- Al2GaScO6 in R3, No. 146: GGA-PBE effective mass of electrons 0.43 m₀
- 8H-ZnS in P63mc, -0.8% biaxial strain in the (0001) plane: DFT-LDA effective mass of electrons 0.17 m₀; vs lab value: unstrained ZnS (F-43m): electron mass 0.2 m_e (infrared cyclotron resonance in pulsed fields)
- Al8In2P5Sb5 in Cm, No. 8, uniaxial strain ∥ [010]: +1.5%: r2SCAN meta-GGA effective mass of electrons 0.41 m₀
- GaK3Se3 in P2_1/c, No. 14, -4.5% biaxial strain in (010), no Poisson relaxation: GGA-PBE effective mass of electrons 0.30 m₀
- Zn4PbSeTe4 in R3m, No. 160: r2SCAN meta-GGA effective mass of electrons 0.72 m₀
- Ga4TeSe2S in P3m1, No. 156: PBE+D3(BJ) effective mass of electrons 0.12 m₀
- Ag2FCl in P4/mmm: LAK effective mass of electrons 0.37 m₀
- TaSbO5 in Amm2, No. 38: DFT-LDA effective mass of electrons 0.47 m₀
- Zn2MgO3 in P3m1, No. 156, in the unit cell of CdZn2O3: optB86b-vdW effective mass of electrons 0.20 m₀
- SnNaP in P6_3mc, No. 186: GGA-PBE effective mass of electrons 0.28 m₀
- Pb3CdCs4Br12 in Im-3m, No. 229: r2SCAN meta-GGA effective mass of electrons 0.30 m₀
- Al2BiYO6 in I-42m, No. 121: GGA-PBE effective mass of electrons 0.31 m₀
- Sc4ZnMgO8 in F-43m, No. 216: GGA-PBE effective mass of electrons 0.57 m₀
- VSrKO4 in Pnma, No. 62, +3% biaxial strain in (100), no Poisson relaxation: rSCAN (remark: doubtful) effective mass of electrons 5.13 m₀
- ZnMgNBr in R3m, No. 160, pressurized to 1 GPa: DFT-LDA effective mass of electrons 0.15 m₀
- SnSi4C5 in R3m, No. 160, biaxially strained by +1.2% in the (11-20) plane: GGA-PBEsol effective mass of electrons 0.37 m₀